Computed values

Cd2PCl (P3m1), (11-20) surface, 8.6 Å film by DFT-LDA => calculated bandgap energy 0.74 eV
MgSiP2 (Pna21), (010) surface, 8.1 Å film by DFT-LDA => calculated bandgap energy 1.55 eV [experiment: bulk MgSiP2 (chalcopyrite, I-42d): band gap 2.03 eV]
BrMoTe4 (P-1), free-standing 2D crystal, 1 layer thick by rVV10 => calculated bandgap energy 1.01 eV
bismuth telluride (R-3m), free-standing 2D crystal, layer count 2 by HSE06@PBE => calculated bandgap energy 0.83 eV [experiment: Bi2Te3 (rhombohedral tetradymite, R-3m): band gap 0.14 eV (film, 10 layers, 300 K, ARPES)]